First-principles data

InP (indium phosphide), ε_[110] = -0.75%, uniaxial / HSE06@PBE / calculated band gap Eg 1.3 eV; vs measured: unstrained InP (F-43m): band gap = 1.35 eV (300 K)
ordered Cd0.5Zn0.5Te (R3m) / GGA-PBE / calculated band gap Eg 0.6 eV
Ag2SbPS4 (C2/m) / GGA-PBEsol / calculated band gap Eg 0.0 eV
PbMg2SSe2 (P-3m1) / revPBE / calculated band gap Eg 1.2 eV
B2 AuLu / GGA-PBE / calculated band gap Eg 0.0 eV; vs measured: band gap = 0 eV (CsCl type, a metal, no gap)
SrMgS2 (P4/mmm) / r²SCAN / calculated band gap Eg 2.2 eV
RuCuAl4 (P4/nmm), +2% biaxial strain in the (001) plane, other dimensions held / GGA-PBE / calculated band gap Eg 0.0 eV
CsSrBr3 (Pnma) / GGA-PBE / calculated band gap Eg 4.5 eV
BiMnO3 (bismuth manganite) (C2/m) / rev-vdW-DF2 / calculated band gap Eg 0.0 eV; vs measured: BiMnO3 (monoclinic distorted perovskite, C2/c): band gap = 0.9 eV (powder, soft X-ray emission and absorption)
wurtzite gallium phosphide / r²SCAN / calculated band gap Eg 1.7 eV; vs measured: GaP (P63mc): band gap = 2.19 eV (nanostructure, film, 10 K, photoluminescence excitation)
ZnCdGa4O8 (F-43m), at a pressure of 2.5 GPa / GGA-PBE / calculated band gap Eg 2.2 eV
Al2Se3 (aluminum selenide) (R-3c) / HSE06@PBE / calculated band gap Eg 2.2 eV; vs measured: Al2Se3 (defect wurtzite, P63mc): band gap = 3.1 eV (300 K)